DFT results

[r2SCAN] monoclinic Cs2MoO2S2 (C2/c, No. 15), biaxially strained by -1.2% in the (001) plane: lattice constant a = 11.83 Å, lattice constant b = 7.639 Å, lattice constant c = 10.16 Å, density = 3.796 g/cm³, mean distance to the nearest neighbour = 2.260 Å, shortest distance from Cs to its first shell of neighbours = 3.067 Å
[r2SCAN] orthorhombic Sr2IrPtN2 (Pmmm, No. 47): lattice constant a = 3.754 Å, lattice constant b = 3.824 Å, lattice constant c = 7.798 Å, density = 8.761 g/cm³, mean distance to the nearest neighbour = 2.169 Å
[r2SCAN] tetragonal CaMgGe (P4/nmm, No. 129): lattice constant a = 4.400 Å, lattice constant c = 7.311 Å, density = 3.215 g/cm³, mean distance to the nearest neighbour = 2.881 Å, mean distance from Ge to its 9 nearest neighbours = 3.009 Å
[PBEsol] BaMnNiSb2 (F222): lattice constant a = 6.329 Å, lattice constant b = 6.331 Å, lattice constant c = 11.60 Å, density = 7.068 g/cm³, mean distance to the nearest neighbour = 2.768 Å, mean distance from Sb to its 4 nearest neighbours = 2.569 Å
[r2SCAN] Pb3SnTe4 (P4/mmm): lattice constant a = 4.595 Å, lattice constant c = 12.99 Å, density = 7.569 g/cm³, mean distance to the nearest neighbour = 3.227 Å
[HSE06] Cd2MgSSe2 (P3m1): lattice constant a = 7.344 Å, lattice constant b = 4.241 Å, lattice constant c = 10.35 Å, density = 4.523 g/cm³, mean distance to the nearest neighbour = 2.553 Å, mean distance from Mg to its nearest neighbour = 2.446 Å
[r2SCAN] tetragonal Ag2ZnIn (I-4m2, No. 119): lattice constant a = 4.163 Å, lattice constant c = 8.217 Å, density = 9.232 g/cm³, mean distance to the nearest neighbour = 2.925 Å
[r2SCAN] monoclinic KNa2PO3S (Cm, No. 8): lattice constant a = 7.672 Å, lattice constant b = 7.903 Å, lattice constant c = 5.481 Å, density = 2.482 g/cm³, mean distance to the nearest neighbour = 1.945 Å, β of the conventional cell = 127.9 °
[r2SCAN] Mg2B (R-3m): lattice constant a = 3.146 Å, lattice constant c = 33.19 Å, density = 2.081 g/cm³, mean distance to the nearest neighbour = 2.467 Å
[PBEsol] tetragonal Ge3Si (P-4m2, No. 115), under an applied pressure of 6 GPa: lattice constant a = 3.889 Å, lattice constant c = 5.482 Å, density = 4.927 g/cm³, mean distance to the nearest neighbour = 2.370 Å, shortest distance from Ge to its first shell of neighbours = 2.361 Å, longest distance from Ge to its first shell of neighbours = 2.397 Å
[HSE06] chalcopyrite MgSiAs2: lattice constant a = 5.910 Å, lattice constant c = 10.68 Å, density = 3.599 g/cm³, mean distance to the nearest neighbour = 2.421 Å; vs measured: a = 5.908, c = 10.6 Å
[r2SCAN] MgZn4Se3Te2 (Cm), -2% biaxial strain in the (001) plane: lattice constant a = 13.55 Å, lattice constant b = 4.099 Å, lattice constant c = 10.28 Å, density = 5.121 g/cm³, mean distance to the nearest neighbour = 2.487 Å, shortest distance from Zn to its first shell of neighbours = 2.433 Å
[r2SCAN] tetragonal NiSn2 (I4/mcm, No. 140): lattice constant a = 6.380 Å, lattice constant c = 5.535 Å, density = 8.729 g/cm³, mean distance to the nearest neighbour = 2.750 Å, mean distance from Sn to its 15 nearest neighbours = 3.182 Å
[r2SCAN] cubic MgIn3O (Pm-3m, No. 221): lattice constant a = 4.805 Å, density = 5.761 g/cm³, mean distance to the nearest neighbour = 2.601 Å, mean distance from In to its 2 nearest neighbours = 2.402 Å
[r2SCAN] monoclinic La2AgP2O (C2/m, No. 12): lattice constant a = 15.31 Å, lattice constant b = 4.341 Å, lattice constant c = 10.16 Å, density = 6.048 g/cm³, mean distance to the nearest neighbour = 2.400 Å, β of the conventional cell = 131.0 °
[r2SCAN+rVV10] Ni2Te (Cmcm): lattice constant a = 3.600 Å, lattice constant b = 15.81 Å, lattice constant c = 3.639 Å, density = 7.856 g/cm³, mean distance to the nearest neighbour = 2.459 Å, shortest distance from Te to its first shell of neighbours = 2.457 Å
[HSE06] orthorhombic Cd4SSe3 (Pmn21, No. 31): lattice constant a = 8.604 Å, lattice constant b = 7.452 Å, lattice constant c = 7.009 Å, density = 5.311 g/cm³, mean distance to the nearest neighbour = 2.592 Å, mean distance from Se to its 4 nearest neighbours = 2.659 Å
[r2SCAN+rVV10] trigonal SnCdTe2 (P3m1, No. 156), biaxially strained by +1.5% in the (0001) plane: lattice constant a = 4.552 Å, lattice constant c = 16.63 Å, density = 5.412 g/cm³, mean distance to the nearest neighbour = 2.851 Å, shortest distance from Te to its first shell of neighbours = 2.734 Å, longest distance from Te to its first shell of neighbours = 2.998 Å
[r2SCAN] rhombohedral In2GaAl2P5 (R3m, No. 160): lattice constant a = 3.988 Å, lattice constant c = 49.01 Å, density = 3.751 g/cm³, mean distance to the nearest neighbour = 2.399 Å
[r2SCAN] Ag2CdSnS4 (Pm), +3% uniaxial strain along [100]: lattice constant a = 6.983 Å, lattice constant b = 3.996 Å, lattice constant c = 7.167 Å, density = 4.775 g/cm³, mean distance to the nearest neighbour = 2.451 Å, shortest distance from S to its first shell of neighbours = 2.388 Å; vs measured: unstrained Ag2CdSnS4 (orthorhombic): density = 4.9521 g/cm³ (X-ray density)
[r2SCAN] cubic AuPbSb (F-43m, No. 216): lattice constant a = 6.907 Å, density = 10.60 g/cm³, mean distance to the nearest neighbour = 2.991 Å, mean distance from Sb to its 4 nearest neighbours = 2.991 Å
[r2SCAN] tetragonal PdAgZn (I4mm, No. 107) (remark: doubtful): lattice constant a = 2.930 Å, lattice constant c = 10.59 Å, mean distance from the Ag site to its 12 nearest neighbours = 2.845 Å
[r2SCAN] tetragonal NbMo2W (P4/mmm, No. 123): lattice constant a = 4.509 Å, lattice constant c = 3.185 Å, density = 12.02 g/cm³, mean distance to the nearest neighbour = 2.760 Å, mean distance from W to its 8 nearest neighbours = 2.760 Å, mean distance from Mo to its 8 nearest neighbours = 2.760 Å
[r2SCAN] monoclinic MgZnSeTe (Cc, No. 9): lattice constant a = 8.580 Å, lattice constant b = 8.577 Å, lattice constant c = 7.343 Å, density = 4.451 g/cm³, mean distance to the nearest neighbour = 2.547 Å, β of the conventional cell = 125.1 °
[r2SCAN] CdZn2S3 (Cc): lattice constant a = 6.786 Å, lattice constant b = 11.80 Å, lattice constant c = 6.761 Å, density = 4.404 g/cm³, mean distance to the nearest neighbour = 2.365 Å, β of the conventional cell = 109.1 °
[r2SCAN+D3(BJ)] SeOF2 (P21/m) (remark: doubtful): lattice constant a = 4.062 Å, lattice constant b = 7.256 Å
[r2SCAN] rhombohedral Cd4Zn3S5Te2 (R3m, No. 160), biaxially strained by -0.5% in the (0001) plane: lattice constant a = 4.099 Å, lattice constant c = 72.57 Å, density = 5.008 g/cm³, mean distance to the nearest neighbour = 2.480 Å, shortest distance from Cd to its first shell of neighbours = 2.504 Å, longest distance from Cd to its first shell of neighbours = 2.800 Å
[r2SCAN] InGa3NAs3 (Pm), +3% biaxial strain in the (010) plane: lattice constant a = 5.588 Å, lattice constant b = 3.799 Å, lattice constant c = 8.112 Å, density = 5.427 g/cm³, mean distance to the nearest neighbour = 2.273 Å, shortest distance from As to its first shell of neighbours = 2.430 Å
[r2SCAN] rhombohedral CdHgSeTe (R3m, No. 160), biaxially strained by +3% in the (0001) plane: lattice constant a = 4.640 Å, lattice constant c = 42.95 Å, density = 6.465 g/cm³, mean distance to the nearest neighbour = 2.757 Å, shortest distance from Cd to its first shell of neighbours = 2.761 Å, longest distance from Cd to its first shell of neighbours = 2.852 Å
[r2SCAN+rVV10] monoclinic ZrIr2SSe5 (Cm, No. 8): lattice constant a = 13.76 Å, lattice constant b = 3.636 Å, lattice constant c = 8.156 Å, density = 7.775 g/cm³, mean distance to the nearest neighbour = 2.479 Å, β of the conventional cell = 109.1 °
[r2SCAN] monoclinic Au3Ag2 (C2/m, No. 12), biaxially strained by -2.4% in the (001) plane: lattice constant a = 9.396 Å, lattice constant b = 2.842 Å, lattice constant c = 7.240 Å, density = 15.55 g/cm³, mean distance to the nearest neighbour = 2.842 Å, shortest distance from Ag to its first shell of neighbours = 2.842 Å
[r2SCAN] orthorhombic Ca2PdNiZn (Imm2, No. 44): lattice constant a = 4.182 Å, lattice constant b = 8.741 Å, lattice constant c = 5.494 Å, density = 5.136 g/cm³, mean distance to the nearest neighbour = 2.684 Å, shortest distance from Pd to its first shell of neighbours = 2.602 Å